Q: What does r2SCAN+rVV10 give for Ag6BiSbS8 (space group P-42m)?
A: The E_form is -0.11 eV/atom.

Task: estimate the DFT (r2SCAN) result for Sc3Hf9AsTe23 (space group P31m).
Answer: E_form -1.00 eV/atom

Q: What does HSE06+D3 give for molybdenum diselenide (space group R3m)?
A: The E_form is -0.76 eV/atom.
As measured, MoSe2 (P63/mmc) has a formation enthalpy of -234.2 kJ/mol (powder, 298.15 K, fluorine-combustion calorimetry).

Task: estimate the r2SCAN+rVV10 result for Tl6HgTcP8O16F16 (space group C2/m).
Answer: E_form -2.20 eV/atom

Q: What does r2SCAN+rVV10 give for RhSbS (space group P2_13)?
A: The E_form is -0.69 eV/atom.

Q: What does DFT (r2SCAN) give for Cr3Si4 (space group I4/mmm)?
A: The E_form is -0.19 eV/atom.

Q: What does DFT (r2SCAN) give for Ba3MgO4 (space group R-3c)?
A: The E_form is -2.68 eV/atom.

Task: estimate the DFT (r2SCAN) result for FeRu2OsGeSi3 (space group P2_1).
Answer: E_form -0.37 eV/atom

Task: estimate the DFT (r2SCAN) result for Nd2MgCu2 (space group P4/mbm).
Answer: E_form -0.19 eV/atom

Task: estimate the DFT (PBEsol) result for PtAlSn (space group F-43m).
Answer: E_form -0.66 eV/atom

Q: What does r2SCAN+rVV10 give for NiAuAl (space group P4/nmm)?
A: The E_form is -0.38 eV/atom.

Task: estimate the DFT (r2SCAN) result for Hf4BN3 (space group Pm-3m).
Answer: E_form -1.67 eV/atom